hybrid DFT (HSE06) gives a (100)-oriented ZnSb2 surface (space group P43212) (8.9 Å film) a computed energy band gap of 1.39 eV.
optB86b-vdW gives a (10-10)-oriented Ca6Ba surface (space group R-3) (9.5 Å film) a DOS near EF (about ±0.2 eV) of 1.634 states/eV per atom.
DFT (PBEsol) predicts that YLF (YLiF4) has a mean atomic volume of 11.8 Å3/atom. When it is measured, the volume is 11.93 Å³/atom (diffraction).
LDA+U predicts that a (0001)-oriented slab of Ba (about 14 Å thick, with Eu for the outermost Ba) has a workfunction of 2.58 eV.
r2SCAN+rVV10 gives a (110)-oriented Ta2CN surface (space group Cmc21) (4.1 Å film) an E_surf of 3.13 J/m2.
DFT (r2SCAN) gives NbHfN2 (space group Pbcm) a DOS near EF (about ±0.4 eV) of 0.293 states/eV per atom.
DFT (r2SCAN) predicts that a (10-10)-oriented Ir3Nb surface (space group P63/mmc) (9.6 Å film) has a DOS near EF (about ±0.2 eV) of 0.804 states/eV per atom.
HSE06+D3(BJ) gives BiSb7O4S8 (space group I4mm) an onset of the high-absorption region (α ≥ 10/μm) of 1.034 eV, a R(589 nm) of 53.10 %, an index of refraction at 589 nm of 4.187, an absorption index k at 589 nm of 2.968, an index of refraction at 193 nm of 1.535 and an absorption index k at 193 nm of 2.534.